Q: What does r²SCAN give for O6RuSrTe (space group P312)?
A: The bulk modulus is 103 GPa.

Q: What does r²SCAN give for AgS2Y (space group P3m1)?
A: The bulk modulus is 66 GPa.

Q: What does r²SCAN give for O4Rb2W (space group C2/m)?
A: The bulk modulus is 29 GPa.

Task: estimate the r2SCAN+rVV10 result for C10H10BrNS (space group P-1).
Answer: bulk modulus 12 GPa

Q: What does r²SCAN give for Al10Fe2Hf (space group Cmcm)?
A: The bulk modulus is 129 GPa.

Q: What does r2SCAN+rVV10 give for BaHfSe3 (space group P-1)?
A: The bulk modulus is 39 GPa.

Q: What does r2SCAN+rVV10 give for S2Sn (space group R-3m)?
A: The bulk modulus is 35 GPa.
Experimentally, S2Sn (P-3m1) has a bulk modulus of 27.9 GPa.

Task: estimate the r2SCAN+rVV10 result for Br3Ru (space group P63/mcm).
Answer: bulk modulus 20 GPa
When Br3Ru (alpha, rhombohedral honeycomb layered, R-3) is measured, the bulk modulus is 19.8 GPa (300 K, high-pressure synchrotron powder XRD).

Task: estimate the r2SCAN+rVV10 result for GaLaSe2 (space group Pm).
Answer: bulk modulus 65 GPa

Task: estimate the r²SCAN result for TaVB4 (space group P6/mmm).
Answer: bulk modulus 277 GPa

Q: What does r2SCAN+U give for NiTeO3 (space group Pnma)?
A: The bulk modulus is 114 GPa.

Task: estimate the r²SCAN result for LiSr2Fe2N3 (space group C2/c).
Answer: bulk modulus 78 GPa